First-principles data

Q: What does r2SCAN+D3(BJ) give for W₄SSe₆Te (space group Cm) (biaxially strained by -2.25% in the (100) plane)?
A: The lattice parameter a is 27.21 Å, the b lattice parameter is 3.237 Å, the cell parameter along the c axis is 5.601 Å, the volumetric mass density is 9.416 g/cc, the average nearest-neighbor distance is 2.502 Å and the shortest center-to-vertex distance in the W coordination polyhedron is 2.393 Å.

Task: estimate the PBE+D3(BJ) result for Mo₄SSe₇ (space group P3m1) (biaxially strained by +0.8% in the (0001) plane).
Answer: lattice parameter a 3.287 Å, cell parameter along the c axis 25.21 Å, volumetric mass density 6.818 g/cc, average nearest-neighbor distance 2.512 Å, shortest center-to-vertex distance in the Se coordination polyhedron 2.529 Å and d_max from Se to its first coordination shell 2.538 Å

Q: What does DFT-PBEsol give for ZnSnO₃ (space group C2/m) (+3.6% uniaxial strain parallel to [010])?
A: The lattice parameter a is 12.62 Å, the b lattice parameter is 3.351 Å, the cell parameter along the c axis is 6.042 Å, the volumetric mass density is 6.229 g/cc, the average nearest-neighbor distance is 1.962 Å and the shortest center-to-vertex distance in the O coordination polyhedron is 1.925 Å.

Q: What does DFT-PBE give for Pb2HfTiO6 (space group P4/mmm)?
A: The lattice parameter a is 5.737 Å, the cell parameter along the c axis is 4.098 Å, the volumetric mass density is 9.072 g/cc and the average nearest-neighbor distance is 2.172 Å.

Q: What does DFT-r2SCAN give for CdZn₄O₅ (space group I4̄m2)?
A: The lattice parameter a is 3.281 Å, the cell parameter along the c axis is 23.55 Å, the volumetric mass density is 5.946 g/cc and the average nearest-neighbor distance is 2.000 Å.

Task: estimate the DFT-PBEsol result for Hg₃ZnSe₂TeS (space group Pm) (biaxially strained by -1% in the (001) plane).
Answer: lattice parameter a 7.326 Å, b lattice parameter 4.232 Å, cell parameter along the c axis 7.495 Å, volumetric mass density 7.456 g/cc, average nearest-neighbor distance 2.538 Å and shortest center-to-vertex distance in the Te coordination polyhedron 2.735 Å

Task: estimate the DFT-PBE result for CdSn₅O₆ (space group Cm).
Answer: lattice parameter a 10.56 Å, b lattice parameter 5.508 Å, cell parameter along the c axis 7.991 Å, volumetric mass density 6.015 g/cc, average nearest-neighbor distance 2.216 Å and conventional-cell β 107.7 degrees

Q: What does DFT-PBEsol give for HfZr₃O₈ (space group P4̄2m) (biaxially strained by -2% in the (110) plane)?
A: The lattice parameter a is 5.057 Å, the cell parameter along the c axis is 5.061 Å, the volumetric mass density is 7.448 g/cc and the average nearest-neighbor distance is 2.064 Å.

Q: What does DFT-PBEsol give for HfZr₂CrF₁₂ (space group R3̄m)?
A: The lattice parameter a is 5.883 Å, the cell parameter along the c axis is 28.64 Å, the volumetric mass density is 3.720 g/cc, the average nearest-neighbor distance is 2.020 Å, the shortest center-to-vertex distance in the Cr coordination polyhedron is 2.147 Å and the d_max from Cr to its first coordination shell is 2.147 Å.

Q: What does DFT-PBEsol give for HfZrN₂ (space group Pmmn)?
A: The lattice parameter a is 3.143 Å, the b lattice parameter is 5.417 Å, the cell parameter along the c axis is 5.446 Å, the volumetric mass density is 10.66 g/cc and the average nearest-neighbor distance is 2.255 Å.

Q: What does DFT-PBEsol give for a sheet of VWSe₄?
A: The lattice parameter a is 3.265 Å, the b lattice parameter is 5.693 Å, the average nearest-neighbor distance is 2.487 Å, the height difference Δz between the highest and lowest atoms is 3.264 Å, the shortest center-to-vertex distance in the Se coordination polyhedron is 2.468 Å and the d_max from Se to its first coordination shell is 2.519 Å.

Q: What does DFT-PBE give for Li₂NbBiO₆ (space group R3̄) (biaxially strained by +0.75% in the (0001) plane)?
A: The lattice parameter a is 5.305 Å, the cell parameter along the c axis is 14.37 Å, the volumetric mass density is 5.856 g/cc, the average nearest-neighbor distance is 1.999 Å, the shortest center-to-vertex distance in the O coordination polyhedron is 1.981 Å and the d_max from O to its first coordination shell is 2.140 Å.

Task: estimate the DFT-PBE result for TaNi₃ (space group Pmmn) (+1.5% uniaxial strain parallel to [001]).
Answer: lattice parameter a 4.229 Å, b lattice parameter 5.093 Å, cell parameter along the c axis 4.621 Å, volumetric mass density 11.91 g/cc, average nearest-neighbor distance 2.543 Å and shortest center-to-vertex distance in the Ta coordination polyhedron 2.551 Å
Experiment gives TaNi3 (Pmmn) a = 4.25, b = 5.114, c = 4.542 Å (diffraction, on the paper's own axes).

Q: What does DFT-PBE give for Nb₂WMoO₈ (space group C2/m) (biaxially strained by +0.8% in the (100) plane)?
A: The lattice parameter a is 9.842 Å, the b lattice parameter is 5.692 Å, the cell parameter along the c axis is 5.012 Å, the volumetric mass density is 7.020 g/cc, the average nearest-neighbor distance is 2.010 Å and the shortest center-to-vertex distance in the Mo coordination polyhedron is 2.006 Å.

Q: What does r2SCAN+D3(BJ) give for CuO2 (space group Cmcm) (at 20 GPa)?
A: The lattice parameter a is 2.817 Å, the b lattice parameter is 9.044 Å, the volumetric mass density is 6.471 g/cc, the average nearest-neighbor distance is 1.885 Å, the shortest center-to-vertex distance in the Cu coordination polyhedron is 1.874 Å and the d_max from Cu to its first coordination shell is 1.970 Å.

Q: What does DFT-PBEsol give for B2 NiAl (+1% uniaxial strain parallel to [111])?
A: The lattice parameter a is 2.868 Å, the volumetric mass density is 6.029 g/cc, the average nearest-neighbor distance is 2.477 Å, the shortest center-to-vertex distance in the Ni coordination polyhedron is 2.477 Å, the d_max from Ni to its first coordination shell is 2.504 Å and the mean strain normal to the load axis is -0.201 %.
Experiment gives unstrained NiAl (B2, Pm-3m) a = 2.88 Å (kappa-iii precipitate in cast nickel-aluminium bronze). Experiment gives unstrained NiAl (Pm-3m) a density of 5.86 g/cm³.